tetragonal YLF; r2SCAN; bulk modulus K 91 GPa; vs measured: bulk modulus 81 GPa
γ′-Ni3Al [Pm-3m]; MS2; bulk modulus K 204 GPa; vs measured: bulk modulus 173.9 GPa (single crystal)
hemimorphite (Zn$_4$Si$_2$O$_7$(OH)$_2$·H$_2$O); vdW-DF2; V/N 12.4 Å³ per atom; vs measured: volume 11.53 Å³/atom (diffraction)
Hg7InS6Cl5 [P-1]; HSE06+D3; theoretical electronic band gap 2.56 eV; vs measured: Hg7InS6Cl5 (triclinic): band gap 2.54 eV
alpha-NaFeO2-type BiKSe$_2$; HSE06+D3; theoretical electronic band gap 1.81 eV; vs measured: optical gap 1.09 eV (at room temperature, by diffuse reflectance, on a powder)
filled skutterudite Fe$_4$LaSb$_{12}$; LAK; V/N 25.3 Å³ per atom
Rb$_4$GeP$_4$S$_{12}$ [C2/c]; PBE+D3; V/N 26.8 Å³ per atom; vs measured: volume 27.35 Å³/atom (293 K, diffraction)
monazite europium phosphate; revPBE; a 6.487 Å; lattice parameter b 7.086 Å; lattice constant c 8.232 Å; angle between the a and c axes 125.53 deg; vs measured: b = 6.864 Å (powder X-ray diffraction, on the paper's own axes)
NaCl-type terbium nitride; PBE0 (remark: 4f levels left out); theoretical minimum direct energy gap 1.79 eV
aluminum oxychloride (AlOCl) [Pmmn]; r2SCAN+D4; a 3.141 Å; lattice parameter b 3.612 Å; lattice constant c 7.846 Å; vs measured: a = 3.61, b = 3.62, c = 7.67 Å (diffraction, on the paper's own axes)
CsCl-type AgLa; HSE06; a 3.842 Å; vs measured: a = 3.78 Å (CsCl type, 298 K)
cesium tetrachlorocuprate (Cs$_2$CuCl$_4$) [Pnma]; BLYP; site-resolved spin magnetic moment of Cu 0.51 μB
L12-ordered Pt$_3$Cr; r2SCAN+rVV10; a 3.880 Å; vs measured: a = 3.873 Å (diffraction)
α-zinc phosphide [P4$_2$/nmc]; OFR2; a 7.997 Å; lattice constant c 11.253 Å; vs measured: a = 8.089, c = 11.407 Å (D5_9)
ε-cobalt monosilicide; vdW-DF2; ΔH$_f$ -0.21 eV/atom; vs measured: formation enthalpy -0.52 eV/atom (FeSi type)
Na$_2$MgC$_2$O$_6$ [R-3]; r2SCAN0; a 4.895 Å; lattice constant c 16.188 Å; vs measured: a = 4.96, c = 16.53 Å